Calculated properties

When HgCd3S3Se in P3m1 is calculated with GGA-PBEsol, the formation energy is -0.49 eV/atom.
We ran GGA-PBEsol on Li4TeSeO8 in Amm2 (+3% biaxial strain in the (001) plane) and found that its longest distance from Se to its first shell of neighbours is 1.677 Å and its strain normal to the (001) plane is -2.389 %.
When vacancy-ordered double perovskite Cs2PbCl6 in Fm-3m is calculated with DFT-LDA, the calculated smallest direct gap is 1.019 eV.
When MnFeCu3Ni3 in P-4m2 is calculated with GGA-PBEsol, the volume is 11.2 Å³/atom.
We ran AM05 on spinel V3O4 ((001) biaxial strain, ε∥ = +2.4%, ε⊥ = 0) and found that its calculated band gap is 0.00 eV.
When a 2D sheet of SnSSe (with the lattice vectors of PtSSe) is calculated with HSE, the calculated band gap is 1.46 eV.
We ran GGA-PBEsol on Pb2SnTiS6 in Amm2 and found that its calculated smallest direct gap is 1.287 eV.
We ran SevenNet-l3i5 (machine-learned potential) on NbSiC2 in P3m1 and found that its lowest optical phonon at the zone centre (negative if imaginary) is 36.31 cm⁻¹.
When Al4WC5 in R-3m is calculated with GGA-PBEsol, the formation energy is 0.31 eV/atom.
When Mg2YCSb in P4/mmm is calculated with GGA-PBEsol, the volume is 19.2 Å³/atom.
We ran GLLB-SC on Sr2ZnN2 in I4/mmm ((001) biaxial strain, ε∥ = +2%, ε⊥ = 0) and found that its calculated band gap is 2.39 eV.
We ran r2SCAN+rVV10 on MnCl2 in C2/m and found that its largest spin moment on one atom is 4.437 μB.
We ran r²SCAN on HfRhGe in P-62m ((10-10) in-plane biaxial strain of -3%) and found that its lattice constant c is 3.796 Å, its density is 12.41 g/cm³, its mean distance to the nearest neighbour is 2.561 Å, its shortest distance from Hf to its first shell of neighbours is 2.716 Å, its longest distance from Hf to its first shell of neighbours is 3.508 Å and its strain normal to the (10-10) plane is 3.292 %. In the lab, unstrained HfRhGe (P-62m) shows a = 6.591, c = 3.882 Å (X-ray powder diffraction).
When TiTaCN in R3m is calculated with r²SCAN, the volume is 10.4 Å³/atom.
We ran PBE+D3(BJ) on AlScO3 in P3m1 and found that its static dielectric constant is 11.7.
When Heusler FeCo2In in Fm-3m is calculated with TPSS, the mean Fermi velocity is 5.895 10⁵ m/s and the largest spin moment on one atom is 2.798 μB.